Calculations on BaPdCl4 (space group Cmc21) with DFT-HSE06 yield a calculated band gap of 3.07 eV.
Calculations on Li5O15Si3TaTi2 (space group Cmme, #67) with DFT-HSE06 yield a calculated band gap of 5.17 eV.
Calculations on As4B5P (space group R3m, #160) with HSE06+D3 yield a calculated band gap of 1.79 eV.
With DFT-HSE06, we obtain for S2Si (space group C2/c, #15) a calculated band gap of 2.99 eV.
With DFT-HSE06, we obtain for Dy2IO2 (space group P-3m1, #164) (remark: 4f levels left out) a calculated band gap of 0.00 eV.
Calculations on AgC4N3 (space group Ima2) with r²SCAN+rVV10 yield a calculated band gap of 3.67 eV.
With DFT-r2SCAN, we obtain for NNaO2Ti2 (space group P-3m1, #164) a calculated band gap of 0.00 eV.
Calculations on N3NaZr2 (space group P-3m1, #164) with DFT-r2SCAN yield a calculated band gap of 2.22 eV.
With r²SCAN+rVV10, we obtain for Ce2I2Te (space group R-3m, #166) a calculated band gap of 0.00 eV.
Calculations on Ge3H2O7 (space group C2, #5) with DFT-HSE06 yield a calculated band gap of 4.30 eV.
Calculations on Ca5O24Tc6 (space group C2, #5) with DFT-HSE06 yield a calculated band gap of 0.05 eV.
Calculations on palmierite-type Ba3Nb2O8 (space group R-3m) with r²SCAN+rVV10 yield a calculated band gap of 5.23 eV.
With DFT-HSE06, we obtain for Cu3Ge5P6 (space group I-43m, #217) a calculated band gap of 1.12 eV.
Calculations on HfLi2MgN4Zr (space group R3m, #160) with DFT-HSE06 yield a calculated band gap of 2.41 eV.
With DFT-r2SCAN, we obtain for In3P4Tl (space group P-43m, #215) a calculated band gap of 0.51 eV.
Calculations on O6OsRa2 (space group Fm-3m, #225) with DFT-r2SCAN yield a calculated band gap of 1.46 eV.
Calculations on ZnSiN2 (space group Pmc21) with DFT-HSE06 yield a calculated band gap of 4.21 eV.
Calculations on Cu3VSe4 (space group Pmn21) with DFT-r2SCAN yield a calculated band gap of 0.27 eV.
With DFT-HSE06, we obtain for O48PdSr6Ti5V12 (space group P-1, #2) a calculated band gap of 3.40 eV.
Calculations on Cu2HgI2Te (space group P31, #144) with DFT-HSE06 yield a calculated band gap of 1.83 eV.
With DFT-r2SCAN, we obtain for Ga2Hf6N5Y4 (space group C2/m, #12) a calculated band gap of 0.00 eV.
With DFT-HSE06, we obtain for V2O5·3H2O (space group P1) a calculated band gap of 2.97 eV.
With DFT-HSE06, we obtain for Al3CuP2Se2 (space group P-4m2, #115) a calculated band gap of 1.90 eV.
Calculations on GaNi2Si (space group P21, #4) with DFT-r2SCAN yield a calculated band gap of 0.00 eV.
Calculations on HfLi2O6W (space group R3, #146) with r²SCAN+U yield a calculated band gap of 3.74 eV.
With DFT-HSE06, we obtain for Cs4SnTe2Se2 (space group Pnma) a calculated band gap of 2.48 eV.
Calculations on Be3Te4Zn (space group P3m1, #156) with r²SCAN+rVV10 yield a calculated band gap of 1.79 eV.
With DFT-HSE06, we obtain for CaMg4O5 (space group R-3m, #166) a calculated band gap of 6.03 eV.
Calculations on Ba2AlNbO6 (space group P63mc) with DFT-HSE06 yield a calculated band gap of 4.35 eV.
Calculations on wurtzite-stannite Cu2CdGeS4 (space group Pmn21) with HSE06 with spin-orbit coupling yield a calculated band gap of 1.67 eV. As measured, it has a band gap of 2.05 eV (orthorhombic wurtzite-like, quoted from earlier experiment).
Calculations on Ga5As3Te3 (space group P31m) with G0W0 with spin-orbit coupling yield a calculated band gap of 1.05 eV.
Calculations on CuGa2Al(NH3)Se5 (space group Pmn21) with DFT-HSE06 yield a calculated band gap of 0.53 eV.